DFT results

HSE06@PBE run on barium bismuth tantalum oxide (Ba2BiTaO6) (I4/m) finished: calculated energy gap = 3.81 eV [measured: Ba2BiTaO6 (R-3): band gap 3.2 eV (film, 40 nm, optical absorption)]
DFT-LDA run on Nb3ReS4Se4 (P3m1), at 4 GPa finished: DOS within ~0.4 eV of EF = 0.693 states/eV per atom
GGA-PBEsol run on Ta-Mo-Co compound Ta2MoCo9 (R-3m), -0.8% uniaxial strain along [0001] finished: mean transverse strain ε_trans = 0.196 %
DFT-LDA run on InGaAl2Se6 (Cm), +2.4% biaxial strain in the (001) plane, other dimensions held (remark: doubtful) finished: hole effective mass mh* harmonically averaged over directions = 0.707 m_e
CHGNet 0.3.0+D3(BJ) (machine-learned potential) run on β-GaSe, -1.2% biaxial strain in the (0001) plane finished: cell volume per atom = 23.5 A^3/atom [measured: unstrained GaSe (P63/mmc): volume 24.13 Å³/atom (diffraction)]
GGA-PBEsol run on indium aluminum phosphide (In3AlP4) (R3m) finished: E_f = -0.28 eV per atom
GGA-PBE run on lithium titanium tungsten oxide (Li2TiWO6) (R3), at 9 GPa finished: cell volume per atom = 10.0 A^3/atom
LAK run on PSi, two-dimensional (2D) nanosheet, -1% biaxial strain in its plane (remark: doubtful) finished: average electron effective mass = 0.53 m_e